| crystal | space group | case | functional | remark | result | measured |
|---|---|---|---|---|---|---|
| LiAlS$_2$ | P3m1, #156 | - | HSE06 hybrid DFT | - | theoretical band gap 2.6 eV | - |
| BaSrCuO$_2$Te | P4mm, #99 | 1/1 SL | MACE-MPA-0 (machine-learned potential) | - | formation energy from the elements -1.8 eV atom⁻¹ | - |
| CsRbAu2Te2 | Pmm2 | 1 + 1 superlattice | DFT (PBEsol) | - | average bond length from Cs to its 12 closest atoms 3.909 Å | - |
| MgCdO2 | P-4m2 | - | MACE-MPA-0 (machine-learned potential) | - | elastic constant C$_{44}$ 42.85 GPa; ω$_{max}$(Γ) of the simulation cell 480.1 1/cm; Poisson's ratio (Voigt–Reuss–Hill average) 0.358; speed of sound (longitudinal, polycrystalline) 5.312 km/s; shear sound speed (polycrystalline) 2.500 km/s; Debye temperature Θ$_D$ from the average sound velocity 343.8 K | - |
| CsKSn$_2$I$_6$ | P4/mmm, #123 | 1/1 SL | LAK | - | hole effective mass (harmonic mean over directions) 0.061 mₑ | - |
| WSSe | - | 2D sheet, double layer, interlayer rotation 180°, Se at the S top site | PET-OMat-S+D3(BJ) (machine-learned potential) | - | binding energy per unit area between the two layers 0.386 J/m² | - |
| VTeSe | - | 2D sheet, double layer, interlayer rotation 180°, Se at the V top site | DFT (PBE) | - | magnetic moment 0.3 Bohr magnetons per atom | - |
| Sb | P6/mmm, #191 | - | revPBE | - | mean atomic volume 30 Å3/atom | Sb (R-3m): volume = 30.20 Å³/atom (diffraction) |
| InGaPSb | P3m1 | - | LAK | doubtful: it includes the strain energy of another functional's geometry | formation energy from the elements -0.2 eV atom⁻¹ | - |
| Ni$_2$InSb | Pmn2$_1$, #31 | - | DFT (PBEsol) | doubtful: it relaxed to a cell whose proportions differ from the given one's by over 8% | formation energy from the elements -0.1 eV atom⁻¹ | - |
| tausonite (SrTiO$_3$) | - | - | DFT (PBEsol) | doubtful | hole effective mass (harmonic mean over directions) 1.140 mₑ | - |
| BaSrTi2O6 | P4/mmm | 1 + 1 superlattice | rigid-ion Morse (force field) | - | mean atomic volume 12 Å3/atom | - |
| Pt3Pb2TeS | R3m | - | DFT (PBEsol) | - | mean atomic volume 22 Å3/atom | - |
| B$_4$N$_2$AsP | R3m, #160 | 1/1 SL | DFT (PBE) | - | theoretical density 3.922 g/cm3; mean nearest-neighbor separation 1.710 Å; unit-cell parameter a 2.969 Å; lattice constant c 29.47 Å; average bond length from P to its 4 closest atoms 1.896 Å; average bond length from As to its 4 closest atoms 1.969 Å | - |
| MgCdZn$_2$O$_4$ | P3m1, #156 | 3/3 SL | DFT (PBEsol) | - | theoretical density 5.348 g/cm3; mean nearest-neighbor separation 1.993 Å; unit-cell parameter a 3.316 Å; lattice constant c 32.42 Å; average bond length from Cd to its 4 closest atoms 2.164 Å; average bond length from Mg to its 4 closest atoms 1.987 Å | - |
| CaMgCd$_2$Cl$_8$ | P2/m, #10 | 1/1 SL | PBE+D3(BJ) | - | theoretical band gap 3.8 eV | - |